Calculated properties

Nb$_3$SeI$_3$Br$_4$ (P3m1) / DD-r2SCANH with spin-orbit coupling / calculated band gap E$_g$ 1.55 eV
InGeSe (R$\bar{3}$m) / DFT-HSE06 / calculated band gap E$_g$ 0.79 eV
MnFe4B2P (I4/mcm) / DFT-r2SCAN / density 7.05 g/cc / decomposition energy (negative if stable) 38 meV atom⁻¹ / E$_{coh}$ 5.03 eV/atom / electronic DOS g(E$_F$) 0.58 per eV per atom
dysprosium monosulfide (P6$_3$/mmc) / DFT-r2SCAN (remark: 4f moments left out) / net magnetic moment μ 0.00 μ_B/atom
stannite Ag$_2$ZnSiS$_4$ / DFT-r2SCAN / mean atomic volume 20.8 Å^3/atom
Ba$_3$ZnO$_4$ (Pnma) / DFT-r2SCAN / net magnetic moment μ 0.00 μ_B/atom
(11$\bar{1}$)-oriented LiNdO$_2$ surface (P2$_1$/c) / DFT-r2SCAN / surface energy σ 0.93 J m-2
(101)-oriented Fe$_2$CoAl$_4$ surface (I4/mmm) / RPBE / adsorption energy of atomic hydrogen at the GGA-RPBE level -0.65 eV / ΔE_CH$_3$* (RPBE) 0.45 eV / RPBE ΔΔE_ads (H − CH$_3$) -1.10 eV
Cu$_5$S$_4$ (P3m1) / r2SCAN+rVV10 / density 5.09 g/cc / decomposition energy (negative if stable) 44 meV atom⁻¹ / E$_{coh}$ 3.90 eV/atom / electronic DOS g(E$_F$) 0.25 per eV per atom
ZrZn$_8$Si$_7$Sb$_4$As$_{12}$ (P1) / r2SCANh / net magnetic moment μ 0.00 μ_B/atom
BaGa$_2$Se$_4$ (Cccm) / r2SCAN with spin-orbit coupling / Rashba-like share of the spin pattern at the bottom of the conduction band (r2SCAN meta-GGA) 0.00 % / valley splitting energy at the top of the valence band with the r2SCAN meta-GGA 0.000 meV
Y$_2$MgIr$_2$ (P4/mbm) / DFT-r2SCAN / heat of formation -0.68 eV/atom
Bi$_2$In$_4$Se$_9$ (P2$_1$/m) / HSE06+D3 / mean atomic volume 25.7 Å^3/atom
thallium magnesium fluoride (Pm$\bar{3}$m) / DFT-r2SCAN / calculated band gap E$_g$ 4.65 eV
NbAl$_{31}$Sb$_8$As$_{24}$ (R3m) / r2SCAN+rVV10 / K$_0$ 71 GPa
(110)-oriented calcium pyrovanadate surface (C2/m) / r2SCAN+U / anion-site hydrogen adsorption energy ΔE$_{ads}$ 0.02 eV
Zr$_4$PdGa (I422) / DFT-r2SCAN / weighted surface energy γ̄ (Wulff shape) 1.74 J m-2 / Wulff shape flatness 1.01 / elongation ratio of the Wulff shape 1 / degree of sphericity of the equilibrium crystal habit 0.97 / formation energy ΔE$_f$ for a 5 nm crystallite -0.216 eV/atom
Mg2V4O9 (Cc) / r2SCAN+U / mean atomic volume 10.0 Å^3/atom
CsHgBrCl$_2$ (P4/mmm) / DFT-r2SCAN / net magnetic moment μ 0.00 μ_B/atom
face-centered cubic barium / rev-vdW-DF2 / K$_0$ 9 GPa; vs experimental value: Ba (bcc, Im-3m): bulk modulus = 10.3 GPa (298 K, annealed)
BaYTl2 (P4/mmm) / r2SCAN+rVV10 / elongation ratio of the Wulff shape 1 / Wulff shape flatness 1.051 / surface area fraction of the dominant form on the equilibrium crystal shape 26 % / weighted surface energy γ̄ (Wulff shape) 0.78 J m-2 / formation energy ΔE$_f$ for a 5 nm crystallite -0.329 eV/atom / degree of sphericity of the equilibrium crystal habit 0.95
Sc$_3$As$_2$ (Pnma) / DFT-r2SCAN / heat of formation -1.31 eV/atom
(100)-oriented Fe$_7$Si$_4$O$_{16}$ surface (P2$_1$/c) / r2SCAN+U / adsorption energy of H$_2$O at a cation site -1.38 eV / adsorption energy of CO at a cation site -0.56 eV / relative energy of adsorption ΔE$_{ad}$(CO) − ΔE$_{ad}$(H$_2$O) at a surface metal or metalloid ion 0.82 eV
Bi$_3$PdGe$_6$O$_{18}$ (P1) / DFT-r2SCAN (remark: the magnetic order is undecided) / maximum magnetic moment on an individual atom 0.48 μB / saturation magnetization 0.03 T / magnetic energy difference ΔE = E$_{other}$ − E$_{FM}$ (lowest-energy other order) 0.0 meV per magnetic atom
CdZn$_7$Te$_8$O$_{32}$ (C2) / r2SCANh / net magnetic moment μ 0.00 μ_B/atom
(1$\bar{1}$0)-oriented Cu$_2$Mo$_3$Se$_4$ surface (P$\bar{1}$) / DFT-r2SCAN / surface energy σ 0.33 J m-2
Hf$_2$VAl$_3$ (R$\bar{3}$m) / DFT-r2SCAN (remark: 57% if the elements aren't told apart) / surface area fraction of the dominant form on the equilibrium crystal shape 33.9 %
(100)-oriented Cs$_2$Sn$_2$O$_3$ surface (Pnma) / DFT-r2SCAN / VBM depth below vacuum 3.56 eV
TlPb$_{15}$Se$_{16}$ (Im$\bar{3}$m) / r2SCAN+rVV10 / density 8.24 g/cc / decomposition energy (negative if stable) 7 meV atom⁻¹ / E$_{coh}$ 3.52 eV/atom / electronic DOS g(E$_F$) 0.16 per eV per atom
Ta$_2$CrRe (Fm$\bar{3}$m) / DFT-r2SCAN / density 15.99 g/cc / decomposition energy (negative if stable) 71 meV atom⁻¹ / E$_{coh}$ 6.97 eV/atom / electronic DOS g(E$_F$) 0.56 per eV per atom
Li$_2$SrTa$_2$O$_7$ (Cmcm) / DFT-r2SCAN / mean atomic volume 11.8 Å^3/atom; vs experimental value: Li2SrTa2O7 (I4/mmm): volume = 11.83 Å³/atom (diffraction)
cubic NdPd3S4 (111) surface (Pm-3n, #223) / DFT-r2SCAN / work function Φ 4.53 eV